## InGa6As7 (space group R3)
r²SCAN results
formation energy from the elements: -0.44 eV/atom

## SrCuBr4 (space group I4/mcm)
GGA-PBEsol results
theoretical bandgap: 0.00 eV

## B2AsSb (space group R3m)
revPBE0 results
theoretical smallest valence-to-conduction band gap at the same k-point: 2.617 eV

## ordered TiBr1.5Cl0.5I (space group Pm), sheared by +3% between the [001] and [010] axes
r2SCAN+D3(BJ) results
total energy per atom referenced to zero strain: 0.484 meV/atom
τ: 0.169 GPa

## Mn4CoPd15 (space group P4/mmm)
GGA-PBEsol results
magnetic moment per atom: 1.08 μB per atom

## RaCrS2 (space group P4/nmm), (001)-plane biaxial strain: +4.5%
HISS results
magnetic moment per atom: 1.00 μB per atom

## ordered LuSe0.8S0.2 (space group I4/mmm)
GGA-PBEsol results
formation energy from the elements: -1.68 eV/atom

## CuGe4 (space group P3_121)
SevenNet-0 (machine-learned potential) results
frequency of the lowest Γ-point optical mode (negative values denote imaginary frequencies): 36.81 cm^-1

## Li9NS3 (space group Pm-3m)
HSE results
strong-absorption onset (α = 10 μm⁻¹): 5.121 eV
optical reflectance for 589 nm light: 12.23 %
real part of the complex refractive index at 589 nm: 2.075
absorption index k at 589 nm: 0.000
real part of the complex refractive index at 193 nm: 3.116
absorption index k at 193 nm: 0.903

## copper aluminium ditelluride (space group I-42d), [001] axis strained uniaxially by -0.75%
HSE results
theoretical smallest valence-to-conduction band gap at the same k-point: 2.204 eV
harmonic average of the effective mass of holes over crystal directions: 0.320 mₑ
experiment: unstrained CuAlTe2 (I-42d): band gap 2.06 eV (approximate)

## LuScSb (space group I4/mmm)
PET-OMat-S (machine-learned potential) results
c44: 35.09 GPa
Poisson's ratio from the Hill-averaged bulk and shear moduli: 0.258
longitudinal sound velocity vl (polycrystalline): 4.018 km s⁻¹
transverse wave speed cT in a polycrystalline solid: 2.296 km s⁻¹
θD^el: 260.4 K

## MnRuRhGe (space group F-43m), (001)-plane biaxial strain: -1%
MACE-MPA-0 (machine-learned potential) results
total energy per atom referenced to zero strain: 2.107 meV/atom
average in-plane normal stress (+ tensile, − compressive): -2.364 GPa

## ordered Mg0.5Zn0.5S0.5Se0.5 (space group Pm)
HSE results
theoretical bandgap: 3.14 eV

## Sc4ZrS (space group C2/c), at 0.5 GPa
GGA-PBEsol results
theoretical bandgap: 0.00 eV

## ordered Na0.5Li0.5GeCl3 (space group R3)
MACE-MPA-0 (machine-learned potential) results
formation energy from the elements: -1.33 eV/atom

## ordered Sn0.25Si0.75 (space group Pmmn)
r²SCAN results
a-axis lattice constant: 4.029 Å
b-axis lattice constant: 8.074 Å
cell parameter along the c axis: 5.747 Å
mass per unit volume: 3.605 g/cm^3
nearest-neighbor distance averaged over all atoms: 2.401 Å

## Rb2GeH5F (space group I4mm)
GGA-PBEsol results
average electron effective mass: 0.53 mₑ

## Zn2HgP6F6 (space group C2/m)
r2SCAN+rVV10 results
theoretical bandgap: 0.97 eV

## PdPt3GeSi3 (space group R3m)
PET-OMat-S (machine-learned potential) results
frequency of the lowest Γ-point optical mode (negative values denote imaginary frequencies): -57.55 cm^-1

## Pt2Si (space group P-62m), +2.25% shear strain between [1-100] and [0001]
DFT-LDA results
electronic DOS in a window of about ±0.2 eV centered on the Fermi energy: 0.213 states/eV per atom

## Ba2NiCuAs2 (space group P-6m2)
DFT-LDA results
theoretical bandgap: 0.00 eV

## γ-lanthanum metal
PET-OMat-S (machine-learned potential) results
remark: doubtful: the cell is unstable against strain in DFT
c11: -26.46 GPa
c12: 45.76 GPa
c44: 7.84 GPa
experiment: C44 10 GPa (bcc, bcc phase, stabilised by temperature)

## Cd2HgO3 (space group C2/m)
GGA-PBEsol results
formation energy from the elements: -0.79 eV/atom

## Hf3Br2Cl4 (space group P3m1)
HSE06+D3 results
a-axis lattice constant: 3.355 Å
cell parameter along the c axis: 20.69 Å
mass per unit volume: 6.891 g/cm^3
nearest-neighbor distance averaged over all atoms: 2.607 Å
shortest bond length from Br to its first coordination sphere: 2.685 Å
distance from bromine to the furthest atom in its first coordination sphere: 2.686 Å

## δ′-niobium(III) nitride
r²SCAN results
V/N: 10.7 Å³ per atom
experiment: volume 10.55 Å³/atom (diffraction)

## TaPt6Pb (space group Amm2), (100)-plane biaxial strain: +1%
HSE12 results
theoretical bandgap: 0.00 eV

## RbAg2TlSe2 (space group P-3m1), P-3m1 order with 25% unlike pairs
PET-MAD-S 1.6 (machine-learned potential) results
V/N: 27.9 Å³ per atom

## CaTiH4 (space group R-3m)
HSE results
formation energy from the elements: -0.46 eV/atom

## TiIr2Al5 (space group I4/mmm)
BEEF-vdW results
electronic DOS in a window of about ±0.2 eV centered on the Fermi energy: 0.433 states/eV per atom

## HfAl2F8 (space group C2/m)
PET-MAD-S 1.6 (machine-learned potential) results
remark: without LO-TO splitting
maximum zone-center phonon frequency (no LO-TO splitting): 646 cm^-1

## Sr3PbSn2O9 (space group P-3m1)
HSE results
theoretical smallest valence-to-conduction band gap at the same k-point: 2.267 eV

## fcc elemental tantalum
DFT-LDA results
V/N: 17.7 Å³ per atom
experiment: Ta (P-421m): volume 18.44 Å³/atom (295 K, diffraction)